Crystal, Symmetry, Method, Volume per atom [Å³/atom], experiment
karrooite (MgTi2O5), "Cmcm, No. 63", SevenNet-l3i5 (machine-learned potential), 11.7, volume = 11.37 Å³/atom (diffraction)
Zn3SeTe2, F222, DFT-PBE, 27.5, -
ZrWC, "P3m1, No. 156", SevenNet-l3i5 (machine-learned potential), 14.6, -
ordered AlP0.2As0.6Sb0.2, "Imm2, No. 44", DFT-PBE, 24.2, -